Computed values

| Compound | Space group | Case | Theory | Remark | Result | observed |
|---|---|---|---|---|---|---|
| (001)-oriented NaCl-type SrS surface | - | slab thickness = 17.7 Å | HSEsol | - | ionisation energy 5.2 eV | - |
| Mo5Nb | - | (100) film, ~8 Å slab cut parallel to {111} of the cubic parent structure, with Re occupying the outermost Mo sites | DFT (LDA) | doubtful: the average over energy may be far from the value at the Fermi level itself, and can even change the other way | density of states within about 0.2 eV of the Fermi energy 0.821 states/eV per atom | - |
| ordered GeS0.5Se0.5 | P21/m | sheet, 2 layers thick | vdW-DF-cx | - | ionisation energy 4.7 eV | GeS0.5Se0.5 (alloy, Pnma): ionisation energy = 5.6 eV (XPS) |
| (11-20)-oriented Ti2CN surface | R-3m | slab thickness = 6.0 Å | DFT-PBEsol | - | computed band gap 0.0 eV | - |
| CdSnO3 | R32 | - | DFT-PBEsol | - | computed widest DOS gap near the Fermi level E_F 0.441 eV; computed E_gap (HOMO-LUMO) 0.441 eV | CdSnO3 (Pnma): band gap = 3.0 eV (powder) |
| Bi2Sb4Se2Te7 | Cm | - | DFT-PBEsol | - | computed E_gap (HOMO-LUMO) 0.162 eV | - |
| Zn3Hg2SeTe4 | Imm2 | - | SevenNet-0 (machine-learned potential) | - | incompressibility 40 GPa | - |
| ordered Sc0.5Ga0.5N | R-3m | sulfur substitutional on nitrogen, 1 out of 14 | DFT-PBE | - | unit-cell parameter a 3.178 Å; lattice constant c 15.28 Å; average bond length at the dopant site (6 nearest neighbors) 2.445 Å; ΔV/V (per-atom volumes) 4.568 % | - |
| (110)-oriented zincblende GaP surface | F-43m | slab thickness = 9.6 Å | PBEsol+D3(BJ) | - | computed lowest direct bandgap 1.625 eV | bulk GaP (zincblende, F-43m): smallest direct gap = 2.78 eV (300 K, at zone centre) |
| TiZrSrBaO6 | F-43m | - | DFT-PBEsol | doubtful: the cell and its end members may not have kept one structure | energy of mixing ΔE_mix (reference states: Ba2ZrTiO6 and Sr2ZrTiO6, both in space group Fm-3m) 3.500 meV per atom | - |
| Al2SiO5 | Cmcm | neutral aluminum on the silicon site, 48-atom simulation cell | DFT-PBEsol | - | average outward relaxation of the first-neighbor shell around the defect 0.081 Å; maximum atomic displacement in the host lattice 0.131 Å | - |
| (10-10)-oriented 1T-PtTe2 surface | - | slab thickness = 3.5 Å | DFT-PBEsol | - | ionisation energy 4.7 eV | - |
| Ti4CN3 | Pmmm | O substituting for N (site 2 of 2), 16.7% O | PBEsol+U | - | density of states within about 0.4 eV of the Fermi energy 0.361 states/eV per atom | - |
| Ir3Ni2 | C2/m | (100) surface, 3.8 Å film | DFT (LDA) | - | density of states within about 0.2 eV of the Fermi energy 1.806 states/eV per atom | - |
| TiNbGe4 | F222 | (110) surface, 8.6 Å film | DFT-PBEsol | - | density of states within about 0.2 eV of the Fermi energy 0.688 states/eV per atom | - |
| ordered AlP0.2As0.8 | I-4 | neutral aluminum-site vacancy (next to 4 As), 30-atom simulation cell | DFT (LDA) | doubtful: the moment doesn't fit the electron count, so bands are partly filled on this k-mesh | net spin magnetic moment per cell 1.296 μ_B; highest spin moment of any atom 0.202 μ_B | - |
| L12 Pt3Ni | Pm-3m | - | DFT-PBEsol | - | incompressibility 271 GPa | - |
| kesterite-type ZnCu2GeSe4 | - | neutral selenium interstitial, 32-atom simulation cell | DFT (LDA) | - | maximum atomic displacement in the host lattice 1.222 Å | - |
| ZrTaC2 | R-3m | - | DFT (LDA) | - | density of states within about 0.4 eV of the Fermi energy 0.285 states/eV per atom | - |
| LaCu2Sn2 | P4/nmm | (100) surface, 4.5 Å film | DFT (LDA) | - | work function φ 4.3 eV | - |
| ordered AlP0.8As0.2 | R3m | sulfur substitutional on phosphorus (site 1 of 4), 1 out of 12 | revPBE | doubtful: it includes the strain energy of another functional's geometry | energy of substitution 0.7 eV | - |
| ZnGeCl6 | - | sheet | DFT-PBEsol | - | ionisation energy 7.7 eV | - |
| (10-10)-oriented NiPd surface | R-3m | slab thickness = 3.8 Å | DFT (LDA) | - | work function φ 5.0 eV | - |
| tetragonal WO3 | P4/nmm | tantalum substitutional on tungsten, Ta doping level: 25% | DFT-PBE | - | unit-cell parameter a 5.426 Å; lattice constant c 3.956 Å; average bond length at the dopant site (5 nearest neighbors) 1.950 Å; ΔV/V (per-atom volumes) 1.548 % | - |